With PBEsol, we obtain for the (11-20) ScIn2GaN4 surface (R-3m, no. 166) (d_slab = 6.4 Å) a γ_surf of 1.77 J/m2.
Calculations on a tin-for-indium substitution (site 5 of 5) in Au4In7Bi (Amm2, no. 38) (doped with 7.14% tin) with optB86b-vdW yield an average DOS within approximately ±0.4 eV of the Fermi level of 0.382 states/eV per atom.
Calculations on the (10-10) surface of In6SbAs2P3 (P31m) (19.5 Å film) with r2SCAN+D3(BJ) yield a conduction band minimum below the vacuum level of 4.10 eV.
Calculations on Mn6TeSe5 (R32, no. 155) with PBE yield a maximum atom-resolved spin moment of 3.925 μB.
Calculations on Ir2PdCuB2 (Cc, no. 9) with PBE yield a theoretical band gap E_g of 0.00 eV.
Calculations on SiGe5C6 (P31m, no. 157) with GLLB-SC yield a m_h* (harmonic average over directions) of 0.503 mₑ.
With PBEsol, we obtain for MgSiO3 (magnesium metasilicate) (C2/m, no. 12) a V/N of 9.2 Å^3/atom. As measured, MgSiO3 (Pbca) has a volume of 10.41 Å³/atom (diffraction).
With rSCAN, we obtain for an arsenic-for-germanium substitution (site 4 of 4) in Ge4Si (C2/m, no. 12) (1 out of 24) (remark: doubtful: it includes the strain energy of another functional's geometry) a substitution energy E_sub of 0.66 eV.
With PBE, we obtain for the (10-10) 2H-zinc monosulfide surface (d_slab = 10.0 Å) an average nearest-neighbour interatomic distance of 2.297 Å, an extent of the slab's atomic coordinates along the surface normal of 8.114 Å and a shortest interatomic distance d_min of 2.225 Å.
Calculations on a sheet of Hf4ZrSe10 (C2/m) (1 layer) with PBE+D3(BJ) yield a m_h* (harmonic average over directions) of 0.174 mₑ.
With r2SCAN, we obtain for a neutral Ti-on-Ta antisite in TiTaSi4 (F222) (36-atom cell) a mean outward displacement of first-shell atoms from the defect site of -0.023 Å and a greatest distance moved by any host atom of 0.049 Å.
Calculations on neutral hydrogen in an interstitial position in awaruite (Ni3Fe) (periodic cell with 32 atoms) with WC yield an average DOS within approximately ±0.4 eV of the Fermi level of 0.854 states/eV per atom, a spin polarization ratio near the Fermi energy of -58.93 % and a maximum atom-resolved spin moment of 2.942 μB.
With HSE03, we obtain for Ge2Sb2SeTe4 (Cm) a theoretical band gap E_g of 0.33 eV. In the lab, Ge2Sb2SeTe4 (alloy, R-3m) shows a band gap of 0.59 eV (film, FTIR reflectance and ellipsometry).
With revTPSS, we obtain for Ca2Ni6P5 (I4/mmm, no. 139) (remark: doubtful: it includes the strain energy of another functional's geometry) a formation enthalpy of -0.76 eV per atom.
With PET-OMat-S (machine-learned potential), we obtain for the (11-20) In2BPSb2 surface (P3m1, no. 156) (d_slab = 6.3 Å) a γ_surf of 0.26 J/m2.
With LDA, we obtain for a neutral oxygen vacancy defect (next to 2 Sb) in K3TaSb2O9 (P-3m1, no. 164) (supercell size: 30 atoms, reference: pure elements) a defect formation enthalpy ΔH_f of 3.48 eV.
Calculations on the (100) InGaAs2 surface (Pmn21, no. 31) (d_slab = 6.2 Å) with PBEsol yield a theoretical band gap E_g of 0.46 eV. In experiments on Ga0.5In0.5As (alloy), the band gap is 0.8 eV (polycrystal, 100 K, direct, n = 5e16 to 2.5e18 cm-3, photoconductivity).
With PBEsol, we obtain for MgCdZn2O4 (P3m1, no. 156) a unit-cell parameter a of 3.309 Å and a unit cell dimension c of 10.86 Å.
Calculations on InGaAlAs3 (P3m1) with PBEsol yield a formation enthalpy of -0.28 eV per atom.
With SCAN, we obtain for a neutral germanium vacancy defect (site 7 of 8) in Ge2Si (P3m1, no. 156) (periodic cell with 48 atoms) (remark: doubtful) a net μ_spin per cell of 0.222 μB and a maximum atom-resolved spin moment of 0.079 μB.
Calculations on the (001) In6Al surface (C2/m, no. 12) (d_slab = 9.4 Å) with r2SCAN+D3(BJ)-ATM (remark: doubtful) yield an average DOS within approximately ±0.2 eV of the Fermi level of 0.464 states/eV per atom.
Calculations on the (010) surface of MnP-type NiSi (Pnma) (8.4 Å film) with PBE yield a vacuum work function of 4.81 eV. When NiSi (Pnma) is measured, the work function is 4.82 eV.
Calculations on the (001) Ti2NbCN2 surface (Immm, no. 71) (d_slab = 13.7 Å) with PBEsol yield an average DOS within approximately ±0.2 eV of the Fermi level of 0.441 states/eV per atom.
Calculations on a nanosheet of Hf6S10TeSe with PBEsol (remark: doubtful) yield a conduction band minimum below the vacuum level of 5.15 eV.